Simulation summary

At the HSE06 level, Sr6LaCr(BO3)6 (space group R-3, no. 148) shows a computed E<sub>g</sub>^dir of 5.36 eV, a mass density of 4.34 g cm⁻³ and a ΔE vs. competing phases of -2 meV per atom.

At the r²SCAN0 level, pyrochlore Sn<sub>2</sub>Nd<sub>2</sub>O<sub>7</sub> (remark: 4f levels left out) shows a computed E<sub>g</sub>^dir of 5.84 eV. Experiment gives it a band gap of 3.5 eV (pyrochlore).

At the HSE06 level, CdAlSbTe (space group R3m) shows a computed E<sub>g</sub>^dir of 1.68 eV and a computed band-gap energy (incl. SOC) of 1.42 eV.

According to HSE06, CuC2N3H2 (space group P-1) has a computed E<sub>g</sub>^dir of 3.76 eV.

At the HSE06 level, TmBiTe3 (space group P21/m) (remark: 4f levels left out) shows a computed E<sub>g</sub>^dir of 1.79 eV.

At the HSE06 level, Sr4MoO6 (space group R-3c) shows a computed E<sub>g</sub>^dir of 1.81 eV.

At the HSE06 level, Zr<sub>2</sub>HfN<sub>4</sub> (space group No. 63) shows a computed E<sub>g</sub>^dir of 0.95 eV and a computed band-gap energy (incl. SOC) of 0.71 eV.

At the HSE06 level, Bi2MgTe4 (space group R-3m) shows a computed E<sub>g</sub>^dir of 0.98 eV.

According to HSE06+D3, Ga<sub>5</sub>Tm<sub>3</sub>O<sub>12</sub> (space group No. 230) (remark: 4f levels left out) has a computed E<sub>g</sub>^dir of 5.49 eV and a computed band-gap energy (incl. SOC) of 5.48 eV.

According to HSE06, LiSrN (space group P42/mmc) has a computed E<sub>g</sub>^dir of 1.74 eV and a computed band-gap energy (incl. SOC) of 1.14 eV.

At the HSE06 level, BaMg2O3 (space group Cmc21) shows a computed E<sub>g</sub>^dir of 5.14 eV, a computed band-gap energy (incl. SOC) of 5.04 eV, a mass density of 4.30 g cm⁻³ and a ΔE vs. competing phases of 76 meV per atom.

According to HSE06, Ag2 Be1 O4 Si1 (space group Pca21, No. 29) has a computed E<sub>g</sub>^dir of 2.32 eV and a computed band-gap energy (incl. SOC) of 2.29 eV.

According to HSE06, CuNdSrS<sub>3</sub> (space group No. 62) (remark: 4f levels left out) has a computed E<sub>g</sub>^dir of 2.11 eV and a computed band-gap energy (incl. SOC) of 2.10 eV. When CuNdSrS3 (Pnma) is measured, the band gap is 1.94 eV (powder, diffuse reflectance).

At the PBE0 level, SrSi<sub>7</sub>N<sub>10</sub> (space group No. 7) shows a computed E<sub>g</sub>^dir of 6.28 eV, a mass density of 3.32 g cm⁻³ and a ΔE vs. competing phases of 14 meV per atom.

According to HSE06, BaLa2PtO5 (space group P4/mbm) has a computed E<sub>g</sub>^dir of 3.96 eV.

According to HSE06, MgK<sub>4</sub>Br<sub>6</sub> (space group No. 167) has a computed E<sub>g</sub>^dir of 5.36 eV.

According to r2SCAN, PbBe<sub>2</sub>Li<sub>3</sub>As (space group No. 115) (without spin polarization) has a computed E<sub>g</sub>^dir of 0.29 eV.

According to r²SCANh, As2Te2S (space group P21/c) has a computed E<sub>g</sub>^dir of 2.03 eV, a mass density of 4.75 g cm⁻³ and a ΔE vs. competing phases of 12 meV per atom.

At the HSE06 level, SnCuAgTe<sub>3</sub> (space group No. 9) shows a computed E<sub>g</sub>^dir of 0.35 eV and a computed band-gap energy (incl. SOC) of 0.16 eV.

At the HSE06 level, ZrCa<sub>2</sub>O<sub>4</sub> (space group No. 61) shows a computed E<sub>g</sub>^dir of 5.66 eV.

According to HSE06, Nb<sub>2</sub>TiZnO<sub>8</sub> (space group No. 15) has a computed E<sub>g</sub>^dir of 4.60 eV.

At the HSE06 level, In4As3P (space group Pmm2) shows a computed E<sub>g</sub>^dir of 0.64 eV.

According to r2SCAN, Li6WN4 (space group P42/nmc) has a computed E<sub>g</sub>^dir of 3.59 eV.

At the HSE06 level, RuCo<sub>8</sub>Ge<sub>8</sub>Te<sub>7</sub> (space group No. 1) shows a computed E<sub>g</sub>^dir of 0.60 eV.

At the HSE06 level, Rb<sub>2</sub>GeSe<sub>3</sub> (space group No. 12) shows a computed E<sub>g</sub>^dir of 2.57 eV and a computed band-gap energy (incl. SOC) of 2.47 eV.

At the HSE06 level, SrAu2P4 (space group Fddd) shows a computed E<sub>g</sub>^dir of 0.91 eV and a computed band-gap energy (incl. SOC) of 0.45 eV.

At the HSE06 level, AgCuGa2O4 (space group P-6m2) shows a computed E<sub>g</sub>^dir of 3.01 eV.

According to HSE06, ilmenite-type SnMnO<sub>3</sub> has a computed E<sub>g</sub>^dir of 2.46 eV and a computed band-gap energy (incl. SOC) of 2.40 eV.

According to HSE06+D3, AlGaCu<sub>2</sub>Se<sub>4</sub> (space group No. 82) has a computed E<sub>g</sub>^dir of 1.98 eV, a computed band-gap energy (incl. SOC) of 1.93 eV, a mass density of 5.31 g cm⁻³ and a ΔE vs. competing phases of 1 meV per atom. Experiment gives CuAl0.5Ga0.5Se2 (alloy) a band gap of 2.21 eV (single crystal, 10 K, from A exciton series, wavelength-modulated reflectivity).

According to HSE06, AlInS<sub>3</sub> (space group No. 169) has a computed E<sub>g</sub>^dir of 3.56 eV, a computed band-gap energy (incl. SOC) of 3.47 eV, a mass density of 3.29 g cm⁻³ and a ΔE vs. competing phases of -16 meV per atom.

According to r²SCANh, Zn<sub>4</sub>CdTe<sub>5</sub> (space group No. 82) has a computed E<sub>g</sub>^dir of 2.18 eV and a mass density of 5.65 g cm⁻³.

At the HSE06 level, Pd<sub>3</sub>SrO<sub>4</sub> (space group No. 223) shows a computed E<sub>g</sub>^dir of 0.31 eV. Measurements on it find a band gap of 0.22 eV (cubic NaPt3O4-type, ceramic, transport measurements).